Computed values

According to DFT-LDA, Al1 Ga5 N6 (space group R3) has a conduction-band effective mass of 0.20 mₑ. According to PET-OMat-S (machine-learned potential), Ni4AgCuSn2 (space group R-3m) (+1.6% uniaxial strain along [1-100]) has a volume of 14.0 Å^3/atom. Experimentally, unstrained PdS2 (Pbca) has a volume of 18.99 Å³/atom (diffraction). At the PBE+D3(BJ) level, PdS2 (space group Pbca) (-0.8% biaxial strain in the (001) plane) shows a volume of 18.2 Å^3/atom. At the AM05 level, In2AlN2Sb (space group Imm2) shows a volume of 19.1 Å^3/atom. According to DFT (PBE), In1 Mg3 Mn2 (space group Fd3̄m) has a volume of 20.1 Å^3/atom. At the DFT (PBE) level, W2MoO9 (space group Cmmm) (+1.2% biaxial strain in the (001) plane) shows a computed minimum direct band gap of 0.935 eV. At the DFT (PBEsol) level, Li9 N1 P2 (space group R3̄m) (+1.5% biaxial strain in the (10-10) plane) (remark: doubtful) shows a conduction-band effective mass of 0.38 mₑ. At the MACE-MPA-0 (machine-learned potential) level, cobalt(II,III) oxide (space group Fd3̄m) (+5.4% shear strain between [001] and [110]) shows an E_strained − E_unstrained of 5.343 meV atom⁻¹ and a shear stress component of 3.197 GPa. At the r2SCAN meta-GGA level, C1 Hf1 N3 Ti3 (space group R3m) (+3% biaxial strain in the (0001) plane) shows a volume of 10.6 Å^3/atom. At the DFT (PBEsol) level, M'-type yttrium tantalate (started as Pc) shows an energy per atom referenced to the P2/c structure of -0.01 meV atom⁻¹. At the MACE-MPA-0 (machine-learned potential) level, Ag2 La1 Nd1 O4 (space group I4̄m2) shows a formation energy from the elements of -2.22 eV atom⁻¹. At the GLLB-SC level, lithium orthotitanate (space group Cmcm) (-1% uniaxial strain along [001]) (remark: doubtful: the k-points may have missed a band edge, or a crossing of bands) shows a conduction-band effective mass of 5.00 mₑ. According to DFT (PBE), lithium niobate (space group C2/m) (-0.75% biaxial strain in the (010) plane) has a hole effective mass (harmonic mean over directions) of 1.577 mₑ, an E_strained − E_unstrained of 0.601 meV atom⁻¹ and an average in-plane stress (σxx + σyy)/2 (tensile > 0) of -0.856 GPa. At the DFT-LDA level, Al7 Ga1 P8 (space group Pm) (-2% uniaxial strain along [010]) shows a hole effective mass (harmonic mean over directions) of 0.398 mₑ. At the rSCAN level, Bi1 Hf2 K1 O6 (space group Amm2) (at 15 GPa) shows a hole effective mass (harmonic mean over directions) of 1.637 mₑ. At the DFT (PBE) level, B8 Fe1 Mn1 (space group P2/m) shows a shortest Fe nearest-neighbour distance of 1.998 Å and a maximum distance from Fe to its first-shell neighbors of 2.243 Å. Measurements on ZrSe2 (hexagonal, P-3m1) find a density of 5.48 g/cm³. At the DFT (PBE) level, zirconium diselenide (space group Fm3̄m) shows a calculated density of 5.768 g cm⁻³, an average nearest-neighbor distance ⟨dNN⟩ of 2.856 Å, a lattice parameter a of 6.596 Å and a mean distance d_avg of the 4 nearest atoms from the Se site of 2.856 Å. At the PBE+D3(BJ) level, Br3 I3 Sc2 (space group R3) shows a volume of 33.7 Å^3/atom. According to r2SCAN meta-GGA, NiCu3 (space group Cmmm) (-2.4% biaxial strain in the (100) plane) has a N(E) within ~0.2 eV of EF of 0.469 states/eV per atom and a mean Fermi velocity ⟨vF⟩ of 5.294 10⁵ m/s. According to WC, Ba2 Hf1 O6 Pb1 (space group P4/mmm) (+2.4% uniaxial strain along [001]) has a computed minimum direct band gap of 0.452 eV. At the DFT (PBEsol) level, Al3 N1 P2 (space group Cmc2₁) shows a bulk elastic modulus of 114 GPa. According to PET-OMAD-S (machine-learned potential), Cu1 Li1 S1 (space group F4̄3m) has a volume of 13.7 Å^3/atom. At the DFT-LDA level, S5 Se3 W4 (space group Pm) (Pm order with 55% unlike pairs) shows a computed energy gap of 0.77 eV. In the lab, Cu (Fm-3m) shows a density of 8.96 g/cm³ (fc cubic, 293 K). According to DFT (PBE), copper (space group Fm3̄m) (remark: doubtful) has a calculated density of 8.798 g cm⁻³.